cadmium tin diphosphide chalcopyrite
functional: optB88-vdW
lattice parameter a: 5.970 Å
cell parameter along the c axis: 11.704 Å
expt.: a = 5.901, c = 11.514 Å (chalcopyrite, 298 K)

zinc monoxide
functional: PBE0
lattice parameter a: 3.248 Å
cell parameter along the c axis: 5.221 Å
expt.: a = 3.252, c = 5.203 Å

pyrite-type nickel disulphide
functional: rev-vdW-DF2
lattice parameter a: 5.605 Å
expt.: a = 5.676 Å (pyrite)

monoclinic B2S3 (space group P21/c)
functional: BEEF-vdW
lattice parameter a: 4.355 Å
b lattice parameter: 10.888 Å
cell parameter along the c axis: 19.278 Å
beta: 94.92 degrees

cubic IrCr3 (space group Pm-3n, no. 223)
functional: optB88-vdW
lattice parameter a: 4.665 Å
expt.: a = 4.668 Å (A15)

hafnium tin carbide MAX phase
functional: OFR2
lattice parameter a: 3.324 Å
cell parameter along the c axis: 14.305 Å
expt.: a = 3.32, c = 14.38 Å (MAX phase)

rock-salt YN (space group Fm-3m)
functional: r2SCAN+D3
lattice parameter a: 4.879 Å
expt.: a = 4.877 Å (NaCl type, 296 K)

hexagonal Sc5Ge3 (space group P63/mcm, no. 193)
functional: SCAN
lattice parameter a: 7.914 Å
cell parameter along the c axis: 5.870 Å
expt.: a = 7.94, c = 5.88 Å (hexagonal)

monoclinic WO2 (space group P21/c)
functional: PBE+D3
lattice parameter a: 5.587 Å
b lattice parameter: 4.920 Å
cell parameter along the c axis: 5.683 Å
beta: 120.76 degrees
expt.: a = 4.86, c = 2.77 Å (distorted rutile, rutile-type tetragonal cell of distorted structure, on the paper's own axes)

AlI3 (space group P21/c)
functional: BEEF-vdW
lattice parameter a: 10.103 Å
b lattice parameter: 6.554 Å
cell parameter along the c axis: 12.698 Å
beta: 108.30 degrees

ZrTe3O8 (space group Ia-3)
functional: DFT (PBEsol)
lattice parameter a: 11.269 Å
expt.: a = 11.308 Å (293 K, diffraction)

rock-salt ytterbium(II) sulfide
functional: HSE06+D3
lattice parameter a: 5.593 Å
expt.: a = 5.692 Å